Calculated properties

| compound | space group | theory | remark | volume per atom [Å³/atom] | lab value |
|---|---|---|---|---|---|
| hcp Ca | P63/mmc | PBEsol | - | 41 | Ca (Fm-3m): volume = 43.93 Å³/atom (298 K, diffraction) |
| CaGe₂O₅ | P1̄, #2 | MACE-MPA-0 (machine-learned potential) | doubtful | 12 | volume = 11.35 Å³/atom (diffraction) |
| TiVO₄ | Cmmm, #65 | MACE-MPA-0 (machine-learned potential) | - | 11 | - |
| ordered Sn₀.₅Ge₀.₅Se₂ | C2/m, #12 | MACE-MPA-0+D3(BJ) (machine-learned potential) | - | 23 | - |